First-principles data

C1 N2 O1 S2 [P212121], at 1 GPa by HSE06+D3(BJ) → calculated band gap 3.29 eV
Ge2 La1 Mn1 Pd1 [I-4m2], at 10 GPa by DFT-PBEsol → lattice constant a 4.126 Å, lattice constant c 10.15 Å, density 8.562 g/cm³, mean distance to the nearest neighbour 2.589 Å, shortest distance from La to its first shell of neighbours 3.164 Å, longest distance from La to its first shell of neighbours 3.270 Å
PtSi2 [Pnnm] by MACE-MPA-0 (machine-learned potential) → highest zone-centre vibration of the computed cell 419.5 cm⁻¹
CaZn2WO6 [R3] by DFT-r2SCAN → mean electronic relative permittivity 4.494, long-wavelength refractive index (mean over directions) 2.120, birefringence (extraordinary less ordinary index) -0.046
BeCN2 [I-42d] by GW (G₀W₀@PBEsol) → calculated smallest direct gap 6.786 eV
aluminum monotelluride (AlTe) [Fm-3m] by DFT-PBEsol → volume 24.2 Å³ per atom
Cu1 Mo1 Ru5 W1 [Amm2], on the lattice of WMoRu5Ag by DFT-r2SCAN → electron-phonon coupling constant λ 0.387, electrons' mean free path at 300 K 4.560 nm
Ag2 Si1 Te3 [Cm] by DFT-r2SCAN → volume 30.5 Å³ per atom
ilmenite-type MnNiO3, -3% biaxial strain in the (0001) plane by MGGAC → net magnetic moment 0.20 μB per atom [observed: unstrained MnNiO3 (ilmenite, R-3): saturation moment per atom 0.14 μB (approximate, per formula unit)]
B1 Pd1 Pt2 [Imma] by DFT-HSE06 → formation energy -0.29 eV per atom
Mn2 V1 [C2/m] by MS-B86bl (remark: doubtful) → net magnetic moment 1.38 μB per atom
Cu1 Ga1 Mg2 Se4 [I-42m], +2.4% uniaxial strain along [110], other dimensions held by DFT-HSE06 → calculated smallest direct gap 2.119 eV
As1 Mg1 P1 Si1 [I212121] by DFT-PBEsol → mean electron effective mass 0.34 electron masses
strontium aluminum niobate (Sr2AlNbO6) [P4/mmm] by DFT-HSE06 → calculated band gap 1.92 eV
rocksalt magnesium selenide, +3.6% shear strain between [110] and [001] by DFT-r2SCAN → mean distance to the nearest neighbour 2.732 Å, shortest distance from Mg to its first shell of neighbours 2.732 Å, longest distance from Mg to its first shell of neighbours 2.732 Å
Ti4C [I41/amd] by DFT-PBEsol → elastic constant C33 214.9 GPa, elastic constant C44 16.36 GPa, Poisson's ratio (Hill average) 0.376
Hf1 Mo1 Nb2 [P4/mmm], +1.5% shear strain between [001] and [100] by PET-OMAD-S (machine-learned potential) → lowest optical phonon at the zone centre (negative if imaginary) 100.6 cm⁻¹
As1 Nb1 P2 Ta2 [Cc] by DFT-r2SCAN → mean distance from Nb to its 6 nearest neighbours 2.569 Å, mean distance from Ta to its 6 nearest neighbours 2.561 Å
rock-salt InP [Fm-3m], -0.75% uniaxial strain along [111] by DFT-HSE06 → lowest optical phonon at the zone centre (negative if imaginary) 153.1 cm⁻¹
In1 Mg3 N1 [Pm-3m] by OFR2 → formation energy -0.42 eV per atom
As1 O3 Y1 [R3m] by DFT-PBEsol → mean electron effective mass 0.93 electron masses
Mg3Y6Cu2Ni [Cmmm] by MACE-MPA-0 (machine-learned potential) → bulk modulus 51 GPa
indium nitride (InN) [P-6m2] by PET-OMat-S (machine-learned potential) → volume 13.6 Å³ per atom [observed: InN (P63mc): volume 15.39 Å³/atom (diffraction)]
Ca1 Ga2 Pd4 Y1 [P-6m2] by DFT-r2SCAN → formation energy -0.84 eV per atom